Calculated properties

With MS-PBEl, we obtain for Ta5V [Cmmm] (+2.25% biaxial strain in the (010) plane) a density of states N(E) averaged over approximately E_F ± 0.2 eV of 1.494 states/eV per atom. With r2SCAN+rVV10+SOC, we obtain for Zn2PSe4 [I-42m] a density of states N(E) averaged over approximately E_F ± 0.2 eV of 0.397 states/eV per atom. With AM05, we obtain for platinum indium silicide (Pt5InSi) [P4/mmm] a density of states N(E) averaged over approximately E_F ± 0.2 eV of 0.456 states/eV per atom. With MS1, we obtain for tungsten niobium boride (W2NbB2) [P4/mbm] a density of states N(E) averaged over approximately E_F ± 0.2 eV of 0.485 states/eV per atom. Calculations on La2Y2PSbBi2 [P2/m] (+1.2% biaxial strain in the (100) plane) with r2SCAN+SOC yield a density of states N(E) averaged over approximately E_F ± 0.2 eV of 0.145 states/eV per atom. With HSE06, we obtain for intermetallic TaAuPtPd [I-4m2] a density of states N(E) averaged over approximately E_F ± 0.2 eV of 0.594 states/eV per atom and a mean Fermi velocity ⟨v_F⟩ of 3.305 10⁵ m/s. With optB86b-vdW, we obtain for BaRuN [P42/mmc] a density of states N(E) averaged over approximately E_F ± 0.2 eV of 0.487 states/eV per atom. With AM05, we obtain for YIr3B2 [P6/mmm] a density of states N(E) averaged over approximately E_F ± 0.2 eV of 0.320 states/eV per atom. Calculations on IrO2 [P42/mnm] with r2SCAN yield a density of states N(E) averaged over approximately E_F ± 0.2 eV of 0.479 states/eV per atom, an unscreened plasma energy averaged over polarisation directions of 3.900 eV, a free-carrier plasma energy in the ab plane of 4.218 eV, a c-axis unscreened plasma energy of 3.172 eV, a ρ_0λ averaged over transport directions of 12.09 10⁻¹⁶ Ω m² and a ρλ figure of merit for basal-plane transport of 10.77 10⁻¹⁶ Ω m². With WC, we obtain for CrB-type VB [Cmcm] a density of states N(E) averaged over approximately E_F ± 0.2 eV of 0.301 states/eV per atom and a mean Fermi velocity ⟨v_F⟩ of 4.004 10⁵ m/s. With LAK, we obtain for intermetallic AuPt2 [P-3m1] (cell parameters taken from IrPt2) a density of states N(E) averaged over approximately E_F ± 0.2 eV of 1.161 states/eV per atom and a mean Fermi velocity ⟨v_F⟩ of 4.119 10⁵ m/s. Calculations on intermetallic ScAuCu [Cmcm] (cell parameters taken from ScNiCu) with r2SCAN+rVV10 yield a density of states N(E) averaged over approximately E_F ± 0.2 eV of 0.454 states/eV per atom. With HSE06, we obtain for iron nitride (FeN2) [Pnnm] a density of states N(E) averaged over approximately E_F ± 0.2 eV of 0.154 states/eV per atom and a maximum atom-resolved spin moment of 0.004 μ_B. With r2SCAN, we obtain for intermetallic WRuCo2 [I-4m2] a density of states N(E) averaged over approximately E_F ± 0.2 eV of 0.875 states/eV per atom, a mean Fermi velocity ⟨v_F⟩ of 3.570 10⁵ m/s, an electron spin polarization in an energy window around E_F of -36.93 % and a maximum atom-resolved spin moment of 1.575 μ_B. With r2SCAN, we obtain for intermetallic Ni3AuSn2 [P-3m1] a density of states N(E) averaged over approximately E_F ± 0.2 eV of 0.386 states/eV per atom, an unscreened plasma energy averaged over polarisation directions of 5.748 eV, a free-carrier plasma energy in the ab plane of 6.156 eV, a c-axis unscreened plasma energy of 4.830 eV, a ρ_0λ averaged over transport directions of 10.71 10⁻¹⁶ Ω m² and a ρλ figure of merit for basal-plane transport of 9.620 10⁻¹⁶ Ω m². With PBEsol, we obtain for HfTi2PtAu2Al3 [Amm2] a density of states N(E) averaged over approximately E_F ± 0.2 eV of 0.456 states/eV per atom, a G_H of 65.14 GPa, a Young's modulus (Voigt–Reuss–Hill average) of 171.3 GPa, a polycrystalline Poisson's ratio ν (Hill average) of 0.315, an aggregate compressional wave velocity V_P of 4.817 km s⁻¹ and a transverse wave speed c_T in a polycrystalline solid of 2.503 km s⁻¹. With N12, we obtain for intermetallic VNi6Bi [P4/mmm] (remark: doubtful: the average over energy may be far from the value at the Fermi level itself, and can even change the other way) a density of states N(E) averaged over approximately E_F ± 0.2 eV of 0.814 states/eV per atom. With r2SCAN+SOC, we obtain for eta-AuSn4 [Ccce] (-0.8% uniaxial strain along [100]) a density of states N(E) averaged over approximately E_F ± 0.2 eV of 0.407 states/eV per atom, an E_strained − E_unstrained of 0.271 meV/atom and a σ_uniaxial (tensile > 0) of -0.566 GPa. Calculations on vanadium silicide (V2Si) [I4/mcm] with HSE03 yield a density of states N(E) averaged over approximately E_F ± 0.2 eV of 0.722 states/eV per atom, a G_H of 98.00 GPa, a Young's modulus (Voigt–Reuss–Hill average) of 253.8 GPa, an elastic stiffness constant C11 of 313.8 GPa, an elastic stiffness constant C12 of 203.5 GPa and an elastic stiffness constant C13 of 116.4 GPa. Calculations on intermetallic Ta2Li [P2_1/m] (under 5 GPa) with r2SCAN+SOC yield a density of states N(E) averaged over approximately E_F ± 0.2 eV of 0.947 states/eV per atom. With HSEsol, we obtain for intermetallic WNb [P2_1/m] (cell parameters taken from TaNb) a density of states N(E) averaged over approximately E_F ± 0.2 eV of 0.669 states/eV per atom and a mean Fermi velocity ⟨v_F⟩ of 5.868 10⁵ m/s. Calculations on W3Te [Pm-3n] with PBEsol yield a density of states N(E) averaged over approximately E_F ± 0.2 eV of 0.652 states/eV per atom, a G_H of 75.29 GPa, a Young's modulus (Voigt–Reuss–Hill average) of 205.1 GPa, an elastic stiffness constant C11 of 399.6 GPa, an elastic stiffness constant C12 of 172.3 GPa and an elastic stiffness constant C44 of 56.82 GPa. Calculations on intermetallic PtAu2 [P-3m1] with vdW-DF3-opt1 yield a density of states N(E) averaged over approximately E_F ± 0.2 eV of 0.408 states/eV per atom and a mean Fermi velocity ⟨v_F⟩ of 8.294 10⁵ m/s. With LDA, we obtain for intermetallic CaZn2In [P4/mmm] a density of states N(E) averaged over approximately E_F ± 0.2 eV of 0.511 states/eV per atom. Calculations on barium silicide (BaSi2) [I4_1/amd] with WC yield a density of states N(E) averaged over approximately E_F ± 0.2 eV of 0.305 states/eV per atom. With r2SCAN, we obtain for W [Im-3m] a density of states N(E) averaged over approximately E_F ± 0.2 eV of 0.397 states/eV per atom, a mean Fermi velocity ⟨v_F⟩ of 8.509 10⁵ m/s, an unscreened plasma energy averaged over polarisation directions of 7.516 eV and a ρ_0λ averaged over transport directions of 8.905 10⁻¹⁶ Ω m². In experiments on W (Im-3m), the plasma energy is 6.41 eV (Drude fit by eye to infrared optical constants). In experiments on W (Im-3m), the product of resistivity and mean free path is 10.1 10⁻¹⁶ Ω m² (film, by Fuchs' model, Fuchs-Sondheimer fit of resistivity against thickness). With PBEsol, we obtain for copper aluminum telluride (CuAlTe2) [R3m] (uniaxially strained by +1.5% along [1-100]) a density of states N(E) averaged over approximately E_F ± 0.2 eV of 0.098 states/eV per atom, an E_strained − E_unstrained of 0.987 meV/atom and a σ_uniaxial (tensile > 0) of 0.808 GPa. With PBEsol, we obtain for intermetallic CaMg2Cu2 [I4/mmm] a density of states N(E) averaged over approximately E_F ± 0.2 eV of 0.480 states/eV per atom, a G_H of 21.67 GPa, a Young's modulus (Voigt–Reuss–Hill average) of 57.04 GPa, an elastic stiffness constant C11 of 66.66 GPa, an elastic stiffness constant C12 of 42.46 GPa and an elastic stiffness constant C13 of 40.90 GPa. Calculations on D019 SnFe3 [P6_3/mmc] (uniaxially strained by +1% along [1-100]) with PBEsol yield a density of states N(E) averaged over approximately E_F ± 0.2 eV of 0.649 states/eV per atom, an electron spin polarization in an energy window around E_F of -5.91 %, a maximum atom-resolved spin moment of 2.254 μ_B, an E_strained − E_unstrained of 0.620 meV/atom and a σ_uniaxial (tensile > 0) of 1.424 GPa. Experiment gives unstrained SnFe3 (P63/mmc) an ordered moment of 2.27 μB (single crystal, for Fe, 2 K, SQUID saturation magnetisation per Fe). With r2SCAN, we obtain for intermetallic Ca3La2 [R-3m] (under 6 GPa) a density of states N(E) averaged over approximately E_F ± 0.2 eV of 1.216 states/eV per atom. With PBEsol, we obtain for intermetallic FePt2In [P4/mmm] (remark: not the ground state) a density of states N(E) averaged over approximately E_F ± 0.2 eV of 0.676 states/eV per atom, a mean Fermi velocity ⟨v_F⟩ of 4.105 10⁵ m/s, an electron spin polarization in an energy window around E_F of -56.06 %, a G_H of 56.08 GPa, a Young's modulus (Voigt–Reuss–Hill average) of 153.4 GPa and an elastic stiffness constant C11 of 270.6 GPa. With LDA+SOC, we obtain for intermetallic MnInAl2 [I4/mmm] a density of states N(E) averaged over approximately E_F ± 0.2 eV of 0.509 states/eV per atom, a maximum atom-resolved spin moment of 2.239 μ_B and a highest atom-resolved orbital moment m_L in absolute value of 0.042 μ_B.